LiSbSe2 [Fd-3m, no. 227], start: r²SCAN; GW (G₀W₀@r²SCAN); computed band gap 1.7 eV
barium disulfide (BaS2) [C2/c, no. 15]; DFT-r2SCAN; computed band gap 1.9 eV; vs expt.: BaS2 (C2/c): band gap 2.7 eV (film, 295 K, optical transmission)